DFT results

CaZn2GaSi, (100) film, about 8 Å thick (on the ordered crystal's own axes) | HSE06 | calculated band gap 0.00 eV
scheelite lutetium orthovanadate, Se incorporated on the O sublattice, 6.25% Se substitution | r²SCAN+SOC | calculated widest gap near the Fermi level 1.320 eV | calculated gap between filled and empty levels 1.320 eV; vs measured: undoped LuVO4 (I41/amd): band gap = 3.87 eV (luminescence excitation spectra)
hexagonal Sc<sub>8</sub>Se (No. 189), neutral Sc vacancy (13-fold site), 27-atom supercell, Se-rich conditions | GGA-PBEsol | defect formation energy 1.72 eV
BaSiO3 (R-3m) | r²SCAN | shear modulus (Hill average) 95.61 GPa | Young's modulus (Hill average) 236.5 GPa | elastic constant C11 277.0 GPa | elastic constant C12 100.5 GPa | elastic constant C13 44.18 GPa | elastic constant C33 424.2 GPa
cubic PtRhFe<sub>4</sub> (No. 216), neutral O interstitial, cell size N<sub>atoms</sub> = 24 | SOGGA11 | density of states within about 0.4 eV of the Fermi level 1.191 states/eV per atom | spin polarisation near the Fermi level 18.01 % | net spin moment of the cell 37.91 μB | largest spin moment on one atom 2.425 μB
tetragonal ZnSrSb<sub>2</sub> (No. 129) | optB88-vdW (remark: doubtful) | density of states within about 0.4 eV of the Fermi level 0.171 states/eV per atom
monoclinic Hg<sub>5</sub>BeTe<sub>6</sub> (No. 8), (0 1 0) surface, t<sub>film</sub> = 20.2 Å | HSE06 | electron affinity 4.30 eV
tetragonal CuMo (No. 123), (1 1 0) surface, t<sub>film</sub> = 9.0 Å | GGA-PBEsol | work function 4.43 eV
Cd4Hg2Se5Te (Cm), neutral Cd vacancy (site 2 of 4), 36-atom cell, from the pure elements | GGA-PBEsol | defect formation energy 2.79 eV
germanium selenide, Al incorporated on the Ge sublattice in a sheet, 11.1% Al substitution | LDA (remark: doubtful) | net spin moment of the cell 0.365 μB | largest spin moment on one atom 0.024 μB
Ta8PdPt (P-1) | r²SCAN | energy of formation -0.20 eV/atom
AuBi2Te (R-3m, No. 166) | PET-OMat-S (machine-learned potential) (remark: without LO-TO splitting) | top optical phonon 110 cm-1
hexagonal Ni<sub>6</sub>PdFe (No. 187), Pt incorporated on the Ni sublattice (site 1 of 2), substitution level 1/18 | HSE06 | density of states within about 0.4 eV of the Fermi level 0.273 states/eV per atom | spin polarisation near the Fermi level -28.31 % | net spin moment of the cell 26.63 μB | largest spin moment on one atom 3.496 μB
tetragonal GaMnGe (No. 129) | BEEF-vdW | density of states within about 0.4 eV of the Fermi level 0.547 states/eV per atom | spin polarisation near the Fermi level 8.23 % | largest spin moment on one atom 2.428 μB; vs measured: ordered moment = 1.66 μB (Cu2Sb type, for Mn, M(I) site)
monoclinic La<sub>4</sub>B<sub>2</sub>O<sub>2</sub>N<sub>3</sub> (No. 8) | SevenNet-l3i5 (machine-learned potential) | volume 14.8 Å³/atom
hexagonal CoTi<sub>3</sub>Zr<sub>3</sub>Se<sub>2</sub> (No. 189), Cl incorporated on the Se sublattice, 8.33% Cl substitution | r²SCAN+rVV10 | density of states within about 0.4 eV of the Fermi level 0.723 states/eV per atom
Ru3Co3Ge2Si4 (Amm2) | r²SCAN | density of states within about 0.4 eV of the Fermi level 0.298 states/eV per atom | spin polarisation near the Fermi level 43.60 % | largest spin moment on one atom 1.075 μB
IrSF, Pb incorporated on the Ir sublattice in a sheet, substitution level 1/12 | r²SCAN+rVV10 | substitution energy -0.33 eV
monoclinic NiPd<sub>2</sub>CoFeMn<sub>3</sub> (No. 12) | MACE-MPA-0 (machine-learned potential) | elastic Debye temperature 323.7 K
tetragonal Ag<sub>5</sub>La<sub>4</sub>Ca (No. 123) | PET-MAD-S 1.6 (machine-learned potential) (remark: without LO-TO splitting) | top optical phonon 157 cm-1
monoclinic SnGeSe<sub>3</sub> (No. 14), 2D slab, 1-layer-thick film | r²SCAN+rVV10 | ionization energy 5.55 eV
tetragonal AgBa<sub>2</sub>O<sub>4</sub> (No. 139) | HSE06 | calculated band gap 0.00 eV
HfCuAl2 (P4/mmm), Ti substituting for Hf, 1 in 8 | r²SCAN+D3(BJ) | substitution energy 0.00 eV
NbVMoSi (Ama2) | r²SCAN | transverse speed of sound in a polycrystal 3.946 km/s | elastic Debye temperature 534.7 K
ordered Mg<sub>2</sub>Si<sub>0.25</sub>Sn<sub>0.75</sub>, (111)-oriented film, ~12 Å thick | LDA | electron affinity 3.36 eV
tetragonal Au<sub>2</sub>ThSi<sub>2</sub> (No. 139), (1 0 0) surface, t<sub>film</sub> = 4.3 Å | HSE06 | density of states within about 0.2 eV of the Fermi level 0.302 states/eV per atom
tetragonal Al<sub>5</sub>Ru (No. 140), Pd incorporated on the Ru sublattice, substitution level 1/8 | HSE06 | density of states within about 0.4 eV of the Fermi level 0.333 states/eV per atom
cubic zinc polonide (No. 216), neutral Po vacancy, cell size N<sub>atoms</sub> = 32 | GGA-PBEsol | calculated widest gap near the Fermi level 0.230 eV | calculated gap between filled and empty levels 0.230 eV
tetragonal Pd<sub>4</sub>SrSi<sub>4</sub> (No. 87) | HSE06 (remark: doubtful: it includes the strain energy of another functional's geometry) | energy of formation -0.78 eV/atom
CaIrNiP2 (I-4m2), (100) surface, 9.9 Å film | TM | calculated band gap 0.00 eV
hexagonal VRbBr<sub>3</sub> (No. 194) | HSE06 | calculated widest gap near the Fermi level 3.108 eV | calculated gap between filled and empty levels 3.108 eV | largest spin moment on one atom 2.558 μB; vs measured: ordered moment = 1.5 μB (hexagonal, for V, extrapolated to 0 K)
orthorhombic Al<sub>2</sub>Ru (No. 70), Nb incorporated on the Ru sublattice, substitution level 1/8 | r²SCAN+rVV10 | substitution energy 2.97 eV